DFT results

Formula, Symmetry, Case, Functional, V/N [A^3/atom], experiment
AgCuZn2, "P4/mmm, tetragonal", +4.5% uniaxial strain along [110], PBEsol, 13.8, -
KCl, -, -, PET-OMAD-S (machine-learned potential), 30.4, volume = 31.15 Å³/atom (diffraction)
Mg2CuO3, "P-3m1, trigonal", -, MACE-MPA-0 (machine-learned potential), 9.7, -
IrRu3, "Pm-3m, cubic", -, PBE+D3(BJ), 13.6, -
luzonite-type In0.75Ga0.25As, "P-43m, cubic", +3% biaxial strain in the (001) plane, PET-OMat-S (machine-learned potential), 28.9, -
Sr2SbCl, "P3m1, trigonal", -, PBEsol, 38.5, -
rock-salt HgTe, Fm-3m, -, PBEsol, 27.1, HgTe (F-43m): volume = 33.50 Å³/atom (diffraction)
ordered In0.4Ga0.6N, "C2, monoclinic", -, PBEsol, 12.9, -